compound; symmetry; functional; atomic volume [A^3/atom]; measured
LiCa2C12As; P-3m1; r2SCAN; 11.6; -
Fe3N (triiron nitride); C2221; r2SCAN; 10.5; Fe3N (P6322): volume 10.58 Å³/atom (diffraction)
Rh6Sn5Bi; P3; r2SCAN; 17.6; -
BaNiO2; P4/nmm; r2SCAN+U; 14.8; BaNiO2 (Cmcm): volume 15.58 Å³/atom (diffraction)
LuCuTe2; P3m1; r2SCAN; 27.3; -
Nb3Mo2ReAl2; C2; r2SCAN; 16.0; -
MgIn2As2Se2S2; P-3m1; r2SCAN+rVV10; 24.9; -
SmSbOSe2; Pnma; HSE06+D3; 22.1; -
KTlAl2O4; Pbca; r2SCAN; 14.7; -
Ni5PdS4; C2; r2SCAN; 13.8; -
Li2BaW2O8; C2/c; r2SCAN; 16.6; -
(NO2)BiF6; Cmmm; r2SCAN+rVV10; 13.6; -